Simulation summary

Formula  Space group  Functional  Remark  Energy of formation [eV/atom]  experiment
ordered Mg<sub>0.2</sub>Zn<sub>0.8</sub>O  No. 87  DFT-PBEsol  -  -1.64  -
BaMgAg2  R-3m  SOGGA  -  -0.19  -
Ga<sub>4</sub>CdP<sub>4</sub>Te  No. 160  DFT (LDA)  doubtful: it includes the strain energy of another functional's geometry  -0.30  -
MgCa<sub>2</sub>S<sub>3</sub>  No. 71  MACE-MPA-0 (machine-learned potential)  -  -1.88  -
ordered Hf<sub>0.5</sub>Zr<sub>0.5</sub>Ag  No. 99  WC  -  -0.16  -
NaTlSe2S  Cm  SG4  -  -0.35  -
fluorite-type SrCl2  Fm-3m  DFT (LDA)  doubtful: it includes the strain energy of another functional's geometry  -2.74  formation enthalpy -828.4 kJ/mol, or -2.862 eV/atom (298 K)
KRhTe2  P-3m1  r²SCAN+rVV10  doubtful: it includes the strain energy of another functional's geometry  -0.74  -
Al<sub>2</sub>In<sub>2</sub>N<sub>3</sub>As  No. 6  LAK  doubtful: it includes the strain energy of another functional's geometry  -0.30  -
palladium diarsenide (PdAs<sub>2</sub>)  No. 58  DFT-PBEsol  -  -0.33  -
Cs2PoI6  I4/m  DFT-r2SCAN  -  -1.18  -
ordered Cu<sub>2</sub>GeSe<sub>0.5</sub>S<sub>0.5</sub>Te<sub>2</sub>  No. 8  PBEsol+D3(BJ)  doubtful: it includes the strain energy of another functional's geometry  -0.06  -
ScAu<sub>4</sub>  No. 87  DFT-HSE06  doubtful: it includes the strain energy of another functional's geometry  -0.58  formation enthalpy -286.5 kJ/mol (high-temperature direct synthesis calorimetry)
ordered GeS<sub>0.375</sub>Se<sub>0.125</sub>Te<sub>0.5</sub>  No. 166  rev-vdW-DF2  -  -0.25  -
AlPd<sub>2</sub>Y<sub>3</sub>  No. 123  r²SCAN+SOC  -  -0.76  -
NbWS<sub>4</sub>  No. 187  DFT (LDA)  doubtful: it includes the strain energy of another functional's geometry  -1.12  -